La3BiS2 (P-3m1) by r²SCAN+rVV10 -> electronic density of states at the Fermi level N(E$_{F}$) 0.43 per eV per atom
V3Co2Rh3 (Immm) by DFT (r2SCAN) -> enthalpy of formation -0.2 eV/atom
RbNa(O$_{2}$)$_{2}$ (P$\bar{1}$) by DFT (r2SCAN) -> magnetization 0.23 T
Ca$_{2}$Pd$_{3}$Ag (P6$_{3}$/mmc) by DFT (r2SCAN) -> electronic density of states at the Fermi level N(E$_{F}$) 0.39 per eV per atom
C$_{22}$H$_{24}$Er$_{2}$O$_{16}$ (P$\bar{1}$) by r²SCAN+rVV10 -> elastic modulus c$_{45}$ 2.1 GPa, elastic modulus c$_{46}$ 0.5 GPa, elastic modulus c$_{56}$ -0.7 GPa
Al$_{2}$TeSeCl$_{2}$ (Cm) by r²SCAN+rVV10 -> hole effective mass along b 0.21 m_0, hole eff. mass (c direction) 4.8 m_0
Ti$_{4}$MnIr$_{3}$ (I4/mmm) by DFT (r2SCAN) -> enthalpy of formation -0.8 eV/atom
RuGe (Pm$\bar{3}$m) by DFT (r2SCAN) -> ε$_{1}$ at 633 nm 6.4, Im(ε) at 633 nm 15
cobalt(II) chromite spinel by hybrid DFT (HSE06) -> calculated minimum direct band gap 3.91 eV; vs experiment: band gap 2.5 eV (single crystal, 10 K, optical conductivity onset from reflectivity)
C4H6N8O8 (P21) by hybrid DFT (HSE06) -> calculated energy band gap 5.3 eV
Mn$_{3}$C$_{2}$ (Pnma) by DFT (r2SCAN) -> elastic modulus c$_{11}$ 311 GPa, elastic modulus c$_{12}$ 121 GPa, elastic modulus c$_{13}$ 106 GPa, elastic modulus c$_{22}$ 387 GPa, elastic modulus c$_{23}$ 68.6 GPa, elastic modulus c$_{33}$ 319 GPa
HfNbPt4 (C2/m) by DFT (r2SCAN) -> Hf 5d partial density of states at the Fermi level per eV per Hf atom 0.31, Nb 4d partial density of states at the Fermi level per eV per Nb atom 0.46, Pt 5d partial density of states at the Fermi level per eV per Pt atom 0.11
Li$_{6}$MnFe$_{2}$O$_{6}$ (C2/m) by r²SCAN+U -> calculated minimum direct band gap 2.83 eV
Tl2SrCrCl6 (P-1) by r²SCAN+U+rVV10 -> calculated minimum direct band gap 1.61 eV, calculated E$_{g}$^SOC 1.55 eV
YAgOS (Pcca) by hybrid DFT (HSE06) -> calculated minimum direct band gap 3.25 eV, calculated E$_{g}$^SOC 3.22 eV
Hf$_{2}$VCr$_{3}$ (R$\bar{3}$m) by DFT (r2SCAN) -> absorption cross section per particle volume (C$_{abs}$/V) for a small sphere immersed in water, 400 to 700 nm 11 μm²/μm³, absorption cross section per particle volume (C$_{abs}$/V) for a small sphere immersed in water, 700 to 1350 nm 3.2 μm²/μm³
trichromium dicarbide (Cr$_{3}$C$_{2}$) (R$\bar{3}$c) by DFT (r2SCAN) -> maximum local spin magnetic moment μ$_{spin}$ within a sphere 1.76 μ_B, energy of the lowest competing magnetic order relative to the lowest altermagnetic order -71 meV per magnetic atom
SiH$_{2}$Cl$_{2}$ (Fdd2) by r²SCAN+rVV10 shifted to the HSE06 gap -> refractive index n (λ → ∞) 1.62, high-frequency dielectric constant 2.61, real refractive index (589 nm) 1.63, birefringence in the long-wavelength limit 0.119, birefringence value (Δn) at λ = 589 nm 0.126, ν$_{d}$ 49
Sr$_{2}$CrTiO$_{6}$ (C2/m) by r²SCAN+U shifted to the HSE06 gap -> 589 nm absorption coefficient due to k-conserving transitions 2.3 per μm, ideal PCE at 0.5 μm absorber thickness (direct transitions only) 27.7 %
AlSeI (Pca2$_{1}$) by r²SCAN+rVV10 -> in-plane conduction-band effective mass 0.73 m_0, conduction-band density-of-states effective mass 4.2 m_0, effective conduction band density of states (300 K) 2.1e+20 cm⁻³, gap to the next-higher conduction band 0.00 eV, effective hole mass 2.7 m_0, intralayer hole effective mass 2.2 m_0
NaTlMnBr6 (P312) by hybrid DFT (HSE06) -> calculated minimum direct band gap 1.36 eV, calculated E$_{g}$^SOC 1.12 eV
Co$_{6}$OF$_{11}$ (Cm) by r²SCAN+U -> mean Bader effective charge Q$_{B}$ of Co 1.59 e, mean Bader effective charge Q$_{B}$ of O -1.05 e, mean Bader effective charge Q$_{B}$ of F -0.77 e
SrAgCuSe$_{2}$ (C2/m) by DFT (r2SCAN) (remark: elastically unstable) -> elastic modulus c$_{11}$ 58.1 GPa, elastic modulus c$_{12}$ 18.8 GPa, elastic modulus c$_{13}$ 34.8 GPa, elastic modulus c$_{22}$ 116 GPa, elastic modulus c$_{23}$ 51.8 GPa, elastic modulus c$_{33}$ 75.0 GPa
Cu2CdO4 (I41/amd) by DFT (r2SCAN) -> mean Bader basin volume V$_{Bader}$ of Cu 9.2 Å³, mean Bader basin volume V$_{Bader}$ of Cd 16.5 Å³, mean Bader basin volume V$_{Bader}$ of O 12.7 Å³